Simulation summary

When a neutral O vacancy defect (Vac_O) (site 4 of 6) in trigonal Cd3MgO6Zn2 (space group P3m1) (36-atom supercell) is calculated with DFT (r2SCAN), the mean outward shift of the defect site's first shell of neighbours is -0.101 Å and the largest shift of a host atom is 0.518 Å.
When a sheet of monoclinic indium monoselenide (1 layer thick) is calculated with DFT (LDA), the computed band gap is 1.75 eV. Experiment gives InSe (gamma, layered, R3m) an optical gap of 1.9 eV (few layers, 2 layers, photoluminescence).